Formula, Space group, System, observed, Theory, Remark, Result
HfGeSi4O12, C2, -, -, MACE-MPA-0+D3(BJ) (machine-learned potential), -, shear modulus (VRH average) 25.40 GPa; isotropic Young's modulus in the Voigt–Reuss–Hill (VRH) scheme 59.41 GPa
tin silicide (SnSi2), P-3m1, -, -, DFT-PBEsol, -, average volume per atom 23.9 Å3/atom
ZnCo6P4, P-6m2, -, -, DFT-r2SCAN, -, calculated energy band gap 0.00 eV
beta-NaS, P6_3/mmc, -, -, DFT-HSE06, -, calculated energy band gap 2.37 eV
ScGe2SbTe5, P3m1, "(0001) biaxial strain, ε = +2.4%", -, DFT-HSE06, -, calculated energy band gap 0.58 eV
barium hafnium titanium oxide (BaHfTi2O7), Imma, P = 16 GPa, -, DFT-r2SCAN, doubtful: the result may have an error that comes from the set-up or the analysis, electron effective mass m* 0.91 m_0
NbAs2, C2/m, -, -, DFT (LDA), -, shortest Nb nearest-neighbour distance 2.634 angstrom; largest Nb–ligand distance in the first coordination shell 3.347 angstrom
niobium tungsten oxide (Nb3WO8), P2/m, "(001) biaxial strain, ε = +1%", -, PW91, -, N(E) within ~0.4 eV of EF 0.457 states/eV per atom
molybdenum tungsten sulfide (MoWS4), P-6m2, -, -, rev-vdW-DF2, -, hole eff. mass (directional harmonic avg.) 0.730 m_0
ZrSi2O6, C222, "(001) biaxial strain, ε = -1.2%", -, DFT-PBEsol, -, strain-induced change in total energy 1.541 meV/atom; mean in-plane stress σ∥ (positive = tensile) -1.152 GPa
AgCuZn2 intermetallic, P4/mmm, -, -, DFT (LDA), -, calculated energy band gap 0.00 eV
WReS2Te2, P-6m2, -, -, DFT (LDA), -, N(E) within ~0.2 eV of EF 0.319 states/eV per atom
Cu2SSe, P3m1, "(0001) biaxial strain, ε = -1%", -, DFT (LDA), -, average volume per atom 17.3 Å3/atom
SiO2, P42/mnm, on the lattice of GeO2, -, DFT-PBE, -, ⟨dNN⟩ 1.871 angstrom; average nearest-neighbor distance at the 6-coordinate Si site 1.910 angstrom
Ga3Al2BN6, Cm, at 2 GPa, -, DFT (LDA), -, calculated energy band gap 3.25 eV
strontium calcium ruthenium oxide (SrCaRu2O6), I-42m, "(100) biaxial strain, ε = +1.5%", -, MACE-MPA-0 (machine-learned potential), -, average volume per atom 12.3 Å3/atom
Cu2PBr, P-6m2, P = 4 GPa, -, DFT (LDA), -, calculated energy band gap 0.00 eV
zirconium titanium selenide (ZrTiSe4), P-4m2, -, ZrTiSe4 (P2/m): volume 23.13 Å³/atom (diffraction), SevenNet-0 (machine-learned potential), -, average volume per atom 22.8 Å3/atom
zirconium cobalt bismuth antimonide (Zr2Co2BiSb), R3m, -, -, PET-OMat-S (machine-learned potential), -, average volume per atom 19.5 Å3/atom
BaSrTi2O6, Amm2, -, -, rigid-ion Morse (force field), doubtful, average volume per atom 12.4 Å3/atom
GeSiO4, Cmmm, -, -, PET-MAD-S 1.6 (machine-learned potential), -, average volume per atom 8.5 Å3/atom
TaSbSe5, I4mm, -, -, DFT-PBE, -, average volume per atom 47.6 Å3/atom
anatase-type SnO2, -, -, SnO2 (P42/mnm): volume 11.92 Å³/atom (diffraction), PET-MAD-S 1.6+D3(BJ) (machine-learned potential), -, average volume per atom 13.6 Å3/atom
CsAg2SbTe4, I-42m, -, -, DFT (LDA), -, formation energy from the elements -0.13 eV per atom
W2Se3Te, -, "sheet, +0.8% biaxial strain in its plane", -, DFT-PBE, doubtful, ionisation energy 4.80 eV
TiSi2C3, I-4m2, "(001) biaxial strain, ε = +2%", -, DFT (LDA), -, average volume per atom 11.2 Å3/atom
CdSnO2, I4mm, -, -, PBE+D3(BJ), -, stiffness matrix element C33 159.3 GPa; stiffness matrix element C44 17.65 GPa; ν_VRH 0.397
NbTiO4, Cmmm, -, -, DFT-PBEsol, -, N(E) within ~0.2 eV of EF 0.573 states/eV per atom
potassium lanthanum niobium oxide (KLaNb2O6), P4/mmm, -, -, SevenNet-l3i5 (machine-learned potential), -, K0 167 GPa
indium gallium aluminum nitride (InGaAl2N4), P3m1, +3% axial strain in the [0001] direction, -, GW (G0W0@PBE), -, calculated energy band gap 1.74 eV
ruthenium cobalt silicide (RuCo4Si10), C2/m, -, -, DFT-r2SCAN, -, N(E) within ~0.4 eV of EF 0.293 states/eV per atom
indium gallium antimonide (InGaSb2), Cm, -, -, MS2, doubtful: it includes the strain energy of another functional's geometry, formation energy from the elements -0.09 eV per atom